First-principles data

With CHGNet 0.3.0 (machine-learned potential), we obtain for Sc2HfNbO in P4/mmm a VRH shear modulus G of 23.30 GPa, a Young's modulus (Voigt–Reuss–Hill average) of 65.00 GPa, a c11 of 139.4 GPa, a c12 of 82.99 GPa, a c13 of 95.82 GPa and a c33 of 106.3 GPa.

With DFT (PBEsol), we obtain for Pt2CuZn in I4/mmm a Debye temperature from elastic wave velocities of 291.9 K.

With Stillinger-Weber (force field), we obtain for Cd6S5Se in P3m1 a wavenumber of the lowest-lying optical phonon at the Brillouin zone centre (negative if imaginary) of 42.46 cm^-1.

Calculations on Zn4SSe2Te in I-42m with DFT (PBEsol) yield a volume per atom of 22.8 Å3/atom.

With DFT (PBEsol), we obtain for zircon-type ScVO4 a volume per atom of 11.6 Å3/atom. When it is measured, the volume is 11.72 Å³/atom (diffraction).

With GW (G0W0@HSE06), we obtain for SiC in P3m1 a calculated bandgap of 3.03 eV. Experimentally, SiC (hexagonal, c = 1.5117 nm, P63mc) has a band gap of 2.86 eV (300 K).

With DFT (PBEsol), we obtain for CdInGaTe4 in I-4 (remark: without LO-TO splitting) a top zone-centre optical mode of 210 cm^-1.

With SevenNet-l3i5 (machine-learned potential), we obtain for Ag2CdPbS2Se2 in Fmm2 a volume per atom of 27.8 Å3/atom.